First-principles data

| Crystal | Space group | Method | Formation energy from the elements [eV/atom] | experiment |
|---|---|---|---|---|
| monoclinic Zr2Ni4Zn3 | C2/m, no. 12 | r2SCAN | -0.39 | - |
| Sr5PbNb36O96 | Pm | r2SCAN | -2.94 | - |
| Y4N3 | R-3m | r2SCAN | -1.66 | - |
| rhombohedral Sc2SnP | R-3m, no. 166 | r2SCAN | -1.16 | - |
| orthorhombic Sc2W3Al2Si2 | Pnma, no. 62 | r2SCAN | -0.41 | - |
| orthorhombic MgFe48Sn15 | Fmm2, no. 42 | r2SCAN | 0.07 | - |
| monoclinic Hf2Bi | C2/m, no. 12 | r2SCAN+rVV10 | -0.24 | - |
| tetragonal CaSb2S2F4 | I4/mmm, no. 139 | r2SCAN | -2.15 | - |
| Zr2Sn | I4/mmm | r2SCAN | -0.53 | - |
| wurtzite-stannite CZTS | - | HSE06 | -0.58 | Cu2ZnSnS4 (I-4): formation enthalpy = -468 kJ/mol (at 298 K, by reaction calorimetry from simple sulphides) |
| cubic Ti2MnOs | Fm-3m, no. 225 | r2SCAN | -0.47 | - |
| monoclinic yttrium oxyorthogermanate (Y2GeO5) | C2/c, no. 15 | HSE06 | -3.05 | - |